Calculated properties

[PBE] NbP (space group I41md), (110) surface, 10.6 Å film: work function Φ = 3.95 eV
[PBEsol] Cd6Mg5HgS6Te6 (space group P31m): heat of formation = -0.65 eV atom⁻¹
[TPSS] LiSbSe2, two-dimensional structure, at an in-plane biaxial strain of +1%: electron affinity χ = 4.51 eV
[PBEsol] SrPd2Ge2 (space group I4/mmm), (100) facet, 8.7 Å thick film: computed bandgap = 0.00 eV [experiment: bulk SrPd2Ge2 (I4/mmm): band gap 0 eV (a metal, no gap)]
[HSE06] Ga3As2Sb (space group P3m1), (11-20) facet, 6.2 Å thick film: ionisation energy = 5.25 eV
[PBEsol] Cu3Sn, slab cut parallel to the (0001) plane, ~8 Å thick, outermost Sn replaced by Ga: mean nearest-neighbour (NN) spacing = 2.585 angstrom, out-of-plane distance between the outermost atoms = 6.377 angstrom, separation between a replacement atom and the closest atom in the rest of the thin film = 2.687 angstrom
[PBEsol] nickel disilicide (space group Fm-3m), neutral V_Si center, 24-atom supercell: average nearest-neighbor outward relaxation at the defect site = 0.050 angstrom, maximum host-atom displacement = 0.066 angstrom
[PBEsol] Sn4Si4C5Ge3 (space group Pm): atomic volume = 16.8 Å³/atom
[LDA] Ni2P (space group P-62m), (10-10) surface, 5.0 Å film: computed bandgap = 0.00 eV [experiment: bulk Ni2P (P-62m): band gap 0 eV (metallic, no gap)]
[PBEsol] In2GaP2Sb (space group P3m1), neutral V_In center (next to 1 P and 3 Sb), 24-atom supercell: average nearest-neighbor outward relaxation at the defect site = -0.472 angstrom, maximum host-atom displacement = 0.559 angstrom
[r2SCAN] ZnPb (space group Pm-3m), Mg_Zn center, 1 of 16 replaced: D(E) averaged from about 0.4 eV below to about 0.4 eV above EF = 0.442 states/eV per atom
[PBE] W6Cr7 (space group R-3m), (10-11) facet, 12.4 Å thick film (remark: doubtful): computed bandgap = 0.00 eV
[HSE06@PBE] BeHgZnTe3 (space group Cm), (010) facet, 8.5 Å thick film: ionisation energy = 5.60 eV
[PBEsol] Ni3Te2 (space group P2_1/m), (010) facet, 7.5 Å thick film: D(E) averaged from about 0.2 eV below to about 0.2 eV above EF = 0.991 states/eV per atom
[PBEsol] InGaPSb (space group Pm), Cd_In center (site 1 of 2), 1 of 8 replaced: length of lattice vector a = 6.073 angstrom, cell length b = 4.149 angstrom, c-axis length = 8.438 angstrom, ⟨dNN⟩ (dopant site, 4-fold coordination) = 2.667 angstrom, relative change in mean atomic volume = -0.885 %
[PBEsol] rock-salt hafnium carbide (space group Fm-3m), (001) facet, 9.2 Å thick film: mean nearest-neighbour (NN) spacing = 2.261 angstrom, film thickness (nucleus to nucleus) = 6.940 angstrom, minimum distance between any two atoms = 2.220 angstrom
[PBE] GeSi2O6 (space group C2): length of lattice vector a = 8.806 angstrom, cell length b = 4.999 angstrom, c-axis length = 5.573 angstrom
[PBE0] BeZnO2 (space group P3m1), Cu_Be center, 1 of 9 replaced (remark: doubtful): computed width of the largest electronic gap close to EF = 3.294 eV
[PBE+D3(BJ)] BiSbSeTe2 (space group R3m) (remark: without LO-TO splitting): highest phonon wavenumber at q = 0 (without LO–TO splitting) = 169 cm-1
[PBE] ZrNbC2 (space group R-3m): atomic volume = 12.0 Å³/atom
[r2SCAN] perovskite BaZrS3 (space group Pnma), neutral Zr vacancy, 40-atom cell, from the pure elements: formation energy = 7.70 eV
[WC] dhcp cobalt (space group P6_3/mmc), (0001) facet, 9.9 Å thick film: computed bandgap = 0.00 eV [experiment: bulk Co (phase not stated): band gap 0 eV (a metal, no gap)]
[PBE+D3(BJ)] ZrSnSSe3 (space group P3m1), Cl_S center, 1 of 4 replaced: ΔE_sub = -0.22 eV
[PBE] Sn3SiGe2O12 (space group P2): average electron effective mass = 0.44 m₀